Computed values

HSE06+BSE gives zinc-blende magnesium selenide a RI at 589 nm (incl. excitons) of 2.452. In experiments on MgSe (rock salt, Fm-3m), the refractive index is 2.44 (at 589 nm).

r2SCAN+rVV10 gives hexagonal dicobalt germanide [P6₃/mmc, no. 194] (remark: doubtful: a missing or small moment may come from starting with too little spin, or none) a ΔHf of 0.08 eV/atom.

r2SCAN+D3(BJ) gives W₃MoS₄Te₄ [P3m1, no. 156] (biaxially strained by -2% in the (0001) plane) a strain along the (0001) plane normal of 0.853 %.

MS2 predicts that WC-type hafnium monosulfide (biaxially strained by +1.2% in the (112̄0) plane) has a cell volume per atom of 17.1 A^3/atom.

MACE-MPA-0 (machine-learned potential) predicts that NbPd₂Al [P4/mmm, no. 123] has an elastic modulus C44 of 103.1 GPa, a polycrystalline Poisson's ratio ν (Hill average) of 0.311, a longitudinal wave speed cL in a polycrystal of 5.412 km/s, a polycrystalline transverse sound velocity of 2.833 km/s and a Debye characteristic temperature from elastic data of 380.9 K.

GGA-PBEsol predicts that Nb4Se3S [P-6m2] (at 5 GPa) has a cell volume per atom of 16.4 A^3/atom.

GGA-PBEsol gives HfCuNiAl [P63mc] a ΔHf of -0.51 eV/atom.

r²SCAN predicts that CaTlSbBr₂Cl₄ [C2, no. 5] has a minimum first-shell distance around Sb of 2.662 Å and a maximum distance from Sb to its first-shell neighbors of 2.822 Å.

TASK gives Ba₂SrCaS₄ [P2/m, no. 10] (remark: doubtful) a me* of 0.46 m0.

r²SCAN gives Na₂TlInF₆ [R3, no. 146] ([0001], [112̄0] shear strain component = +4.5%) a ΔE vs. the undeformed cell of 1.300 meV per atom and a shearing stress of 0.573 GPa.

r²SCAN predicts that KCuS [Pnma, no. 62] has a me* of 0.52 m0.

r²SCAN gives Ba2PdPtGe6 [Amm2] a calculated bandgap energy of 0.00 eV.

GGA-PBEsol gives RhInO₄ [P2₁/c, no. 14] a compression modulus of 171 GPa.

HSE06+D3(BJ) gives NbSn2S6 [R-3] an elastic modulus C33 of 44.36 GPa, an elastic modulus C44 of 14.77 GPa and a polycrystalline Poisson's ratio ν (Hill average) of 0.243.

r2SCAN+rVV10 predicts that mercury(II) cyanamide (HgCN₂) [P2₁/c, no. 14] has a cell volume per atom of 15.0 A^3/atom. Measurements on it find a volume of 15.25 Å³/atom (diffraction).

r²SCAN gives Bi₂Te₂O₇ [C2/m, no. 12] (+2% axial strain in the [100] direction) a cell volume per atom of 16.9 A^3/atom.